{"formula": "cubic chromium(III) nitride", "xc": "PET-OMat-S (machine-learned potential)", "remark": "not the ground state", "mean atomic volume [A^3/atom]": 9, "observed": "volume 8.92 Å³/atom (diffraction)"}
{"formula": "(001) bcc elemental iron surface", "sg": "Im-3m", "case": "8.5 Å thick", "xc": "DFT (LDA)", "WF [eV]": 4.3, "observed": "work function 4.68 eV (bcc, single crystal, (001) face)"}
{"formula": "InGa3PAs3", "sg": "Pm", "case": "Te substituting for As (next to 2 Ga and 2 In), 1 in 12", "xc": "PBE+D3", "remark": "doubtful: it includes the strain energy of another functional's geometry", "ΔE_sub [eV]": 0.8}
{"formula": "As2Te3", "case": "sheet", "xc": "DFT-PBE", "ionization energy [eV]": 4.8}
{"formula": "Sn2SeTe", "sg": "R-3m", "case": "(11-20) surface, 10.8 Å film", "xc": "DFT-PBEsol", "average nearest-neighbor distance ⟨dNN⟩ [Å]": 2.900, "film thickness (nucleus to nucleus) [Å]": 8.657, "minimum nearest-neighbour distance [Å]": 2.816}
{"formula": "ZrPI", "case": "neutral Zr vacancy in a sheet, 36-atom cell", "xc": "DFT-PBEsol", "remark": "doubtful", "CBM depth below vacuum [eV]": 5.0}
{"formula": "θ-tantalum(III) nitride", "sg": "P-6m2", "case": "neutral V_Ta defect, 36-atom supercell, N-rich conditions", "xc": "DFT-PBE", "defect formation energy [eV]": 1.1}
{"formula": "Co3Ga", "sg": "P63/mmc", "xc": "DFT-PBE", "magnetic moment [μB/atom]": 1.0}
{"formula": "KO3Cl", "case": "thin film exposing the (010) face, with a thickness of about 11 Å", "xc": "PBEsol+D3(BJ)", "CBM depth below vacuum [eV]": 1.6}
{"formula": "hexagonal TiMo3S8", "sg": "P-6m2", "xc": "DFT-r2SCAN", "remark": "doubtful: it includes the strain energy of another functional's geometry", "enthalpy of formation [eV per atom]": -1.1}
{"formula": "cubic manganese monoselenide", "sg": "Fm-3m", "xc": "DFT-HSE06", "theoretical band gap [eV]": 0.0, "observed": "MnSe (NaCl type, Fm-3m): band gap 2.5 eV"}
{"formula": "(010) orthorhombic TaPtAl2 surface", "sg": "Pmc2_1", "case": "5.7 Å thick", "xc": "DFT-PBEsol", "WF [eV]": 4.0}
{"formula": "(10-10) trigonal MgNi2O3 surface", "sg": "P-3m1", "case": "7.7 Å thick", "xc": "DFT-PBEsol", "remark": "doubtful", "maximum local spin moment [μ_B]": 0.983}
{"formula": "trigonal Hf2CN", "sg": "P-3m1", "xc": "PET-OMAD-S (machine-learned potential)", "mean atomic volume [A^3/atom]": 12}
{"formula": "trigonal InGaAlSb3", "sg": "P3m1", "xc": "DFT-PBEsol", "bulk modulus B [GPa]": 49}
{"formula": "tetragonal BaSrTiSnO6", "sg": "I-4", "xc": "DFT-r2SCAN", "mean atomic volume [A^3/atom]": 13}